Calculated properties

1. Ag3Zn (Pm-3m): PBE cell volume per atom 17.1 Å^3/atom
2. potassium chromium disulfide (R-3m), (0001) in-plane biaxial strain of -3.6%: PBEsol cell volume per atom 18.7 Å^3/atom; vs experiment: unstrained KCrS2 (R-3m): volume 19.99 Å³/atom (diffraction)
3. NbMoN2 (P-6m2), at a pressure of 5 GPa: rSCAN computed electronic band gap 0.00 eV
4. ordered Hf0.5Zr0.5Se2 (P-4m2): SevenNet-0 (machine-learned potential) cell volume per atom 23.7 Å^3/atom
5. ordered Cd0.2Mg0.8O (Cm): HSE06@PBE computed electronic band gap 3.39 eV
6. platinum: PBEsol cell volume per atom 15.0 Å^3/atom; vs experiment: volume 15.09 Å³/atom (diffraction)
7. zinc(II) selenide, ε_biax = +2% in the (001) plane, all other strains zero: RPBE+D3 E_strain 6.129 meV atom⁻¹, mean biaxial stress (tension positive) 2.346 GPa
8. Ge3Si13 (Cm): GLLB-SC hole eff. mass (directional harmonic avg.) 0.213 mₑ